First-principles data

Pb3BeN2O in P4/mmm was studied in r2SCAN meta-GGA, where its ρ equals 9.390 g/cm3, its mean nearest-neighbor separation equals 2.083 Å, its a-axis lattice constant equals 3.788 Å, its c-axis lattice parameter equals 8.316 Å and its avg. 1NN shell distance (Pb site) equals 2.644 Å.

Within r2SCAN meta-GGA, trigonal barium silicide in P-3m1, #164 (-2.4% uniaxial deformation along [11-20]) is found to have an average volume per atom of 25 Å³ per atom. Measurements on unstrained BaSi2 (P-3m1) find a volume of 25.20 Å³/atom (diffraction).

Within r2SCAN meta-GGA, tetragonal Y2FeNi in P4/mmm, #123 is found to have an average volume per atom of 20 Å³ per atom.

MoP in P-6m2 (+2% biaxial strain in the (11-20) plane, other dimensions held) was studied in HISS, where its near-Fermi-level density of states (DOS, window half-width ≈ 0.2 eV) equals 0.281 states/eV per atom, its average band velocity magnitude at E_F equals 8.037 10⁵ m/s, its strain energy equals 22.81 meV atom⁻¹ and its mean in-plane stress (negative in compression) equals 12.53 GPa.

Within MACE-MPA-0 (machine-learned potential), cubic CrCu3Te4 in P-43m, #215 is found to have an average volume per atom of 27 Å³ per atom.

orthorhombic CoIrGe2 in Pmn21, #31 (+2% [010] uniaxial strain, lateral dimensions fixed) was studied in DFT (PBEsol), where its lowest ω_opt(Γ) (< 0 if imaginary) equals 78.62 1/cm.

Al2Se5 in I4/m was studied in HSE06 hybrid DFT, where its calculated direct band gap equals 2.555 eV.

trigonal Mo3Se4Te2 in P-3m1, #164 was studied in vdW-DF2, where its formation energy from the elements equals -0.2 eV atom⁻¹.